| Crystal | Symmetry | System | Theory | Atomic volume [A^3/atom] | measured |
|---|---|---|---|---|---|
| Hf2ZrTiN4 | Cm | +1.5% biaxial strain in the (001) plane | LDA | 11.0 | - |
| La2CrVO6 | P4/mmm | - | MACE-MPA-0 (machine-learned potential) | 12.3 | - |
| PbHgS2 | P3m1 | - | PET-OMat-S (machine-learned potential) | 31.4 | - |
| NiPtCo2Fe2 | #38 | - | EAM (force field) | 11.5 | - |
| VCdO3 | #63 | input structure: Cmcm, No. 63 | PBEsol | 16.1 | VCdO3 (Pnma): volume 13.39 Å³/atom (diffraction) |
| Hg3Se2Te | #164 | - | PET-OMat-S (machine-learned potential) | 26.0 | - |
| InAgRb2Br6 | #225 | - | TPSS | 34.2 | - |
| Ge3Si | #156 | - | LAK | 23.1 | - |
| Zr3CN | R-3 | -1% biaxial strain in the (0001) plane | PBEsol | 14.4 | - |
| CsLiWO4 (cesium lithium tungstate) | #82 | - | LDA | 19.0 | - |
| ZnMgO2 | #166 | - | PBE+D3(BJ) | 9.6 | - |
| ZnGeN2 (zinc germanium nitride) | #160 | - | PBEsol | 11.5 | ZnGeN2 (Pna21): volume 11.40 Å³/atom (diffraction) |